With SOGGA, we obtain for the (010) Al₅PAsSb₃ surface in No. 44 (film thickness 6.3 Å) (remark: doubtful) a work function of 4.84 eV.
Calculations on In5GaAs3Sb3 in P3m1 with r²SCANh (remark: doubtful: the k-points may have missed a band edge, or a crossing of bands) yield a calculated largest energy gap near the Fermi level of 0.240 eV and a calculated highest occupied to lowest unoccupied eigenvalue gap of 0.240 eV.
With GGA-PBEsol, we obtain for a neutral antimony monovacancy (next to 1 B) in In₄BSb₅ in No. 8 (30-atom supercell) a N(E) within ~0.4 eV of EF of 0.211 states/eV per atom.
With WC, we obtain for HfSnGeSiO8 in Imm2 (remark: doubtful: it includes the strain energy of another functional's geometry) an E_f of -2.31 eV per atom.
With LDA, we obtain for a cadmium atom occupying a palladium lattice site (site 1 of 5) in In₃CuPd₁₂ in No. 123 (1 of 24 replaced) a N(E) within ~0.4 eV of EF of 0.736 states/eV per atom.
Calculations on Ga₂Fe₂S₅ in No. 164 with LDA (remark: not the ground state) yield a calculated band gap Eg of 0.00 eV.
With r²SCAN, we obtain for a neutral H interstitial in Hf5Sb3 in Fmmm (32-atom cell) a N(E) within ~0.4 eV of EF of 0.399 states/eV per atom.
With HLE17, we obtain for the (101̄0) Ca₂SrO₃ surface in No. 164 (film thickness 12.0 Å) an ionization potential of 3.63 eV.
With GGA-PBEsol, we obtain for Au₂ThK₂Te₄ in No. 12 a calculated largest energy gap near the Fermi level of 0.738 eV and a calculated highest occupied to lowest unoccupied eigenvalue gap of 0.738 eV.
Calculations on a neutral Ca-on-W antisite in Sr2CaWN4 in Pmn21 (32-atom cell) with r²SCAN (remark: doubtful: two programs disagree under PBEsol) yield a maximum local spin moment of 0.864 μ_B.
Calculations on As substituting for Si (site 2 of 3) in CoSi4 in P3121 (1 in 24) with r²SCAN yield a unit-cell parameter a of 5.747 Å, a unit-cell parameter c of 7.228 Å, a mean distance between the dopant and its 7 nearest neighbours of 2.582 Å and a lattice volume change on a per-atom basis of 0.878 %.
In experiments on bulk PdSe2 (layered pentagonal, Pbca), the band gap is 0.5 eV (optical transmission and reflection). With HSE, we obtain for the (11-20) surface of 1T-PdSe2 in P-3m1 (3.8 Å film) a calculated band gap Eg of 0.00 eV.
Calculations on Ag₂V₃ in No. 69 with HSE yield a V/N of 15.0 Å3/atom.
Calculations on In₄RhSc₅ in No. 123 with PET-OMat-S (machine-learned potential) yield an E_f of -0.56 eV per atom.
Calculations on TaTe₅ in No. 63 with r²SCAN+D3(BJ) yield a unit-cell parameter a of 3.784 Å, a b-axis lattice constant of 14.25 Å, a unit-cell parameter c of 13.94 Å, a mass density of 7.237 g/cc, a mean distance to the closest neighbouring atom of 2.855 Å and a mean interlayer distance of 7.124 Å.
Calculations on neutral antisite titanium on the antimony sublattice in SnNiTi₁₀Sb₄ in No. 5 (32-atom supercell) with HSEsol yield a N(E) within ~0.4 eV of EF of 0.653 states/eV per atom.
With HSE, we obtain for an arsenic atom occupying a silicon lattice site (next to 6 Mo, 3 Si and 1 Ti) in Mo₄Ti₂Si₅ in No. 15 (1 of 20 replaced) a N(E) within ~0.4 eV of EF of 0.419 states/eV per atom.
With GGA-PBEsol, we obtain for the (001) Bi₄Ti surface in No. 15 (film thickness 6.8 Å) an ionization potential of 4.35 eV.
Calculations on Zn substituting for Ga in Ta2GaC MAX phase in P63/mmc (1 in 8) with GGA-PBEsol yield a substitutional energy of 0.48 eV.
Calculations on Cu₃Ni₄Ti in No. 139 with HSE (remark: doubtful: it includes the strain energy of another functional's geometry) yield an E_f of -0.09 eV per atom.
With GGA-PBEsol, we obtain for PtRh₂ in No. 62 (remark: without LO-TO splitting) a maximum zone-center phonon frequency (no LO-TO splitting) of 229 cm^-1.
With HSE, we obtain for SnSiGe₂Se₈ in No. 5 an E_f of -0.37 eV per atom.
Calculations on a neutral aluminum monovacancy (10-fold site) in Al₈Ni₄Ca in No. 12 (26-atom supercell, referenced to the pure elements) with GGA-PBEsol yield an E_f of 2.16 eV.
Calculations on an oxygen atom occupying a chlorine lattice site (4-fold site) in potassium cadmium trichloride (KCdCl₃) in No. 74 (1 of 18 replaced) with LDA (remark: doubtful: it includes the strain energy of another functional's geometry) yield a substitutional energy of 2.26 eV.
With r²SCAN+D3(BJ), we obtain for a 2D sheet of GeSeTe in No. 156 (number of layers: 1) a mean distance to the closest neighbouring atom of 2.648 Å, a thickness d from the bottommost to the topmost atom of 3.261 Å and a unit-cell parameter a of 3.690 Å.
When Mg2Si (Fm-3m) is measured, the refractive index is 4 (at 550 nm, approximate value). Calculations on magnesium silicide (Mg₂Si) in No. 225 with HSE yield an optical absorption threshold at 10 per micron of 2.544 eV, a reflectance (589 nm) of 41.52 %, a refractive index at a wavelength of 589 nm of 4.624, a k at 589 nm of 0.011 and a k at 193 nm of 2.350.
Calculations on the (100) Rh₂AsBi surface in No. 14 (film thickness 7.6 Å) with HSE yield a work function of 4.38 eV.
Calculations on a phosphorus atom occupying an oxygen lattice site (site 2 of 4) in Sn₂Sr₃O₇ in No. 63 (1 of 14 replaced) with GGA-PBEsol yield a calculated largest energy gap near the Fermi level of 0.259 eV and a calculated highest occupied to lowest unoccupied eigenvalue gap of 0.000 eV.
Experiment gives InGa3N4 (alloy, P63mc) a band gap of 2.55 eV (film, 105 nm, 295 K, optical transmission). Calculations on a neutral Ga vacancy (site 1 of 3) in InGa3N4 in R3m (32-atom cell) with HSE yield a calculated largest energy gap near the Fermi level of 1.145 eV, a calculated highest occupied to lowest unoccupied eigenvalue gap of 1.145 eV and a maximum local spin moment of 0.595 μ_B.
With MS1, we obtain for Rb2PdO2 in Cmc21 an electron band mass of 2.07 m_0.
In the lab, NaH3Si2O6 (Fdd2) shows a volume of 10.89 Å³/atom (diffraction). With r²SCAN, we obtain for NaH₃Si₂O₆ in No. 43 a V/N of 10.8 Å3/atom.
With r²SCAN, we obtain for an arsenic atom occupying a silicon lattice site (next to 1 Ge, 4 Si and 5 W) in W₃GeSi₅ in No. 42 (1 of 15 replaced) a substitutional energy of 1.28 eV.